First-principles data

trigonal GaYP2 (space group P3m1) by PBE0 -> theoretical bandgap energy 2.09 eV
CdI2-type PtSe2, uniaxial strain ∥ [1-100]: -1% by PBE+D3(BJ) -> mean lateral strain ε_lat 0.391 %
cubic Pb4SeS3 (space group Pm-3m) by WC -> min. optical phonon freq. at Γ (imag. as negative) 34.02 cm^-1
tetragonal Li4SrSe2I2 (space group P4/mmm), uniaxial strain ∥ [110]: +2% by GGA-PBEsol -> atomic volume 27.7 Å³ per atom
chalcopyrite CdSiAs2 (space group I-42d) by HSE06@PBE -> theoretical bandgap energy 1.32 eV [lab value: band gap = 1.6 eV]
SiO2 (space group P6322), +2.4% biaxial strain in the (0001) plane by GGA-PBEsol -> atomic volume 16.6 Å³ per atom [lab value: unstrained SiO2 (P3121): volume = 12.62 Å³/atom (diffraction)]
hexagonal Ba2Hf2P3I3 (space group P-6m2) by GGA-PBEsol -> volumetric mass density 5.998 g cm⁻³, average nearest-neighbor distance 2.882 Å, unit cell dimension a 7.305 Å, c lattice constant 6.622 Å, mean I-site bond distance (CN = 2) 2.952 Å
B20 MnSi (space group P213), -0.75% isotropic strain within the (001) plane by PET-OMat-S (machine-learned potential) -> atomic volume 11.4 Å³ per atom [lab value: unstrained MnSi (P213): volume = 11.84 Å³/atom (diffraction)]